Computed values

cubic BN (F-43m), (110) surface, 8.9 Å film
functional: LAK
calculated minimum vertical band gap: 3.634 eV
observed: BN (hexagonal (h-BN), P63/mmc): smallest direct gap 6.4 eV (film, 300 K, photocurrent spectroscopy)

galena (PbS) (Fm-3m), (110) surface, 16.7 Å film
functional: RPBE
remark: doubtful: it includes the strain energy of another functional's geometry
surface formation energy: 0.15 J/m2